- trigonal ZrSiC2 in P3m1, no. 156: DFT-PBE (remark: doubtful: it includes the strain energy of another functional's geometry) heat of formation -0.06 eV atom⁻¹
- cubic SnSiSe4 in F-43m, no. 216: revPBE heat of formation 0.19 eV atom⁻¹
- CdCl2-type NiI2 in R-3m: rev-vdW-DF2 (remark: not the ground state) heat of formation -0.41 eV atom⁻¹; vs measured: formation enthalpy -86 kJ/mol (hexagonal)
- trigonal Hg3S2Se in P-3m1, no. 164: DFT-PBEsol (remark: doubtful) heat of formation -0.06 eV atom⁻¹
- monoclinic Sn5CdO6 in Cm, no. 8: DFT-PBE (remark: doubtful: it includes the strain energy of another functional's geometry) heat of formation -1.01 eV atom⁻¹
- rhombohedral ZnTiCTe in R3m, no. 160: SevenNet-l3i5 (machine-learned potential) heat of formation 0.22 eV atom⁻¹
- hexagonal zinc germanium dinitride in P-6m2, no. 187: PBE+D3 (remark: doubtful: it includes the strain energy of another functional's geometry) heat of formation 0.68 eV atom⁻¹
- monoclinic In2Ag3Ge2 in C2/m, no. 12: DFT (r2SCAN) (remark: doubtful: it includes the strain energy of another functional's geometry) heat of formation 0.19 eV atom⁻¹
- α-quartz GeO2 in P3121: r2SCAN+D3(BJ) (remark: doubtful: it includes the strain energy of another functional's geometry) heat of formation -1.74 eV atom⁻¹; vs measured: formation enthalpy -537.6 kJ/mol (hexagonal)
- cubic LiAg2Cd in Fm-3m, no. 225: DFT-PBE heat of formation -0.18 eV atom⁻¹
- triclinic In4NPAs2 in P1, no. 1, P1 order with 58% unlike pairs: DFT-PBE (remark: doubtful: it relaxed to a cell whose proportions differ from the given one's by over 8%) heat of formation -0.04 eV atom⁻¹
- rhombohedral Y3Sc4N7 in R-3m, no. 166, R-3m order with 14% unlike pairs: DFT-PBE heat of formation -1.78 eV atom⁻¹
- monoclinic Fe2CoNiB2 in Cm, no. 8: WC (remark: doubtful: it includes the strain energy of another functional's geometry) heat of formation -0.34 eV atom⁻¹
- rhombohedral In2Al3As3Sb2 in R3m, no. 160: DFT (LDA) (remark: doubtful: it includes the strain energy of another functional's geometry) heat of formation -0.25 eV atom⁻¹
- monoclinic SnSi2Ge3 in Cm, no. 8, Cm order with 50% unlike pairs: DFT (LDA) heat of formation 0.06 eV atom⁻¹
- cubic RbCu3HfSe4 in P-43m, no. 215: MACE-MPA-0 (machine-learned potential) heat of formation -0.62 eV atom⁻¹
- cubic LuFe4P12 in Im-3, no. 204: PET-OMat-S (machine-learned potential) heat of formation -0.59 eV atom⁻¹
- orthorhombic IrNiGe2 in Pmn2_1, no. 31: MS2 (remark: doubtful: it includes the strain energy of another functional's geometry) heat of formation -0.37 eV atom⁻¹
- trigonal LiAg2F6 in P321, no. 150: DFT (r2SCAN) (remark: doubtful: it includes the strain energy of another functional's geometry) heat of formation -1.64 eV atom⁻¹
- Fe2CoPd5 in P4/mmm: PET-OMat-S (machine-learned potential) heat of formation -0.07 eV atom⁻¹
- trigonal GaAlN2 in P3m1, no. 156: SCAN (remark: doubtful: it includes the strain energy of another functional's geometry) heat of formation -1.16 eV atom⁻¹
- monoclinic ScYGaN3 in C2/c, no. 15: DFT-PBE heat of formation -1.07 eV atom⁻¹
- hexagonal Al3Sn in P6_3/mmc, no. 194: DFT-PBEsol heat of formation 0.13 eV atom⁻¹
- monoclinic Nb3AsP2 in Cm, no. 8, Cm order with 25% unlike pairs: PBE+D2 (remark: doubtful: it includes the strain energy of another functional's geometry) heat of formation -0.95 eV atom⁻¹
- Ba2PbSnO6 in Fm-3m: DFT (r2SCAN) heat of formation -2.22 eV atom⁻¹
- Ga3PAs2 in I-4m2: DFT-PBE heat of formation -0.37 eV atom⁻¹
- trigonal hafnium(IV) silicate in P312, no. 149: DFT (r2SCAN) (remark: doubtful: it includes the strain energy of another functional's geometry) heat of formation -3.30 eV atom⁻¹; vs measured: HfSiO4 (I41/amd): formation enthalpy -2050 kJ/mol (powder, 298 K, drop solution calorimetry)
- orthorhombic Pb3SnTi2O9 in Pmm2, no. 25: revTPSS (remark: doubtful: it includes the strain energy of another functional's geometry) heat of formation -2.03 eV atom⁻¹
- trigonal SbBP2 in P-3m1, no. 164: SCAN (remark: doubtful: it includes the strain energy of another functional's geometry) heat of formation 0.07 eV atom⁻¹
- hexagonal Zr2SnO3 in P-6m2, no. 187: PW91 (remark: doubtful: it includes the strain energy of another functional's geometry) heat of formation -2.11 eV atom⁻¹
- trigonal Cd2HgZnS4 in P3m1, no. 156: SevenNet-0 (machine-learned potential) heat of formation -0.53 eV atom⁻¹
- monoclinic CsK4 in C2/m, no. 12: DFT (r2SCAN) heat of formation 0.01 eV atom⁻¹